MnFeAl$_2$ (space group Fm$\bar{3}$m) by HSE06 (remark: doubtful: it includes the strain energy of another functional's geometry) -> enthalpy of formation 0.03 eV atom⁻¹
SnO2 (space group Fd-3m), (001) surface, 8.9 Å film by GGA-PBEsol -> surface energy 0.95 J/m2
In$_7$As$_3$Sb$_4$ (space group C2/m), substitutional Sn on the In site (Sn$_\text{In}$) (next to 1 As and 5 Sb), 1 of 21 replaced by mBEEF (remark: doubtful: it includes the strain energy of another functional's geometry) -> energy of substitution 0.05 eV
quartz (SiO$_2$) (space group P3$_2$21), (0001) surface plane, 7.3 Å thin film by GGA-PBEsol -> surface energy 2.39 J/m2 [experiment: SiO2 (quartz, P3121): mean surface energy 0.78 J/m² (powder)]
Mg$_5$Ag$_2$Zn (space group Pbam), neutral Mg vacancy (V$_\text{Mg}$) (next to 4 Ag, 8 Mg and 2 Zn), supercell size: 32 atoms, reference: pure elements by GGA-PBEsol -> formation energy E$_f$ 0.48 eV
BaAg$_3$In, (100) thin film, around 8 angstroms thick, outermost silver swapped out for zinc by r²SCAN -> density of states within about 0.2 eV of the Fermi energy 0.664 states/eV per atom
Sr$_3$Ag$_8$Sn (space group Cm) by HSE06 -> density of states within about 0.4 eV of the Fermi energy 0.339 states/eV per atom
NiNbO$_4$ (space group C2/m), (001) surface plane, 18.4 Å thin film by HSE06 -> work function 6.91 eV
Sr$_2$Cu$_3$O$_5$ (space group Cmmm) by r2SCAN+D4 -> density of states within about 0.4 eV of the Fermi energy 0.252 states/eV per atom
Mo$_3$Pd$_2$N (space group P4$_1$32) by r²SCAN -> lattice constant a 6.824 angstrom, ρ 10.76 g cm⁻³, mean nearest-neighbour distance 2.283 angstrom, shortest interatomic distance 2.140 angstrom [experiment: a = 6.817 Å (synchrotron powder X-ray diffraction)]
Ba$_2$Sr$_2$O$_3$ (space group Cmm2) by GGA-PBEsol -> transverse sound velocity v$_t$ of the polycrystalline aggregate 1.703 km/s, Debye temperature from elastic constants 187.5 K
Ca$_5$Ag (space group C2/m), (100) surface plane, 12.1 Å thin film by HSE06 -> work function 2.90 eV
YScIrNi (space group F$\bar{4}$3m), neutral Ir-on-Ni antisite defect (Ir$_\text{Ni}$), supercell size: 32 atoms, reference: pure elements by GGA-PBEsol -> formation energy E$_f$ -0.71 eV
Ga$_3$SiCP$_2$N (space group Pm) by MS-B86bl -> CBM effective mass 0.18 m_0
MgSc3In2, (110) film, about 8 Å thick, with Ga for the outermost In by GGA-PBEsol -> density of states within about 0.2 eV of the Fermi energy 1.301 states/eV per atom
CoPt$_4$ (space group R$\bar{3}$m) by MEAM (force field) -> Voigt–Reuss–Hill shear modulus 72.68 GPa, polycrystalline Young's modulus (Hill) 200.2 GPa, elastic modulus C$_{11}$ 384.2 GPa, elastic modulus C$_{12}$ 223.5 GPa, elastic modulus C$_{13}$ 215.4 GPa, elastic modulus C$_{33}$ 375.5 GPa
Hf$_4$Ti$_4$C$_5$ (space group R3m), substitutional Si on the C site (Si$_\text{C}$) (site 3 of 3), 1 of 10 replaced by r²SCAN -> density of states within about 0.4 eV of the Fermi energy 0.454 states/eV per atom
CdHgZn$_2$Se$_4$ (space group P$\bar{4}$2m) by r²SCAN -> computed width of the largest electronic gap close to E$_F$ 0.850 eV, computed energy gap between occupied and unoccupied states 0.850 eV
Sr$_2$In$_3$ (space group Fdd2), neutral In vacancy (V$_\text{In}$) (10-fold site), 30-atom simulation cell by HSE06 -> density of states within about 0.4 eV of the Fermi energy 0.442 states/eV per atom
Nb3MoCo2Cu2 (space group P4mm) by r²SCAN -> lattice constant a 4.409 angstrom, lattice constant c 5.869 angstrom, ρ 9.018 g cm⁻³, mean nearest-neighbour distance 2.561 angstrom, average distance from Co to its 14 nearest neighbors 2.770 angstrom
Ba$_2$AuCu (space group Amm2) by GGA-PBEsol -> density of states within about 0.4 eV of the Fermi energy 0.718 states/eV per atom
Au5CuBi4 (space group I4), (110) surface, 6.1 Å film by HSE06 (remark: doubtful: it includes the strain energy of another functional's geometry) -> surface energy 0.40 J/m2
Ca$_5$Y$_3$S$_8$ (space group R$\bar{3}$m), substitutional Pb on the Ca site (Pb$_\text{Ca}$) (site 1 of 3), 1 of 10 replaced by HSE06 -> energy of substitution 4.10 eV
BaCa4TeSe4 (space group C2/m) by r2SCAN+SOC (remark: doubtful: it includes the strain energy of another functional's geometry) -> enthalpy of formation -2.22 eV atom⁻¹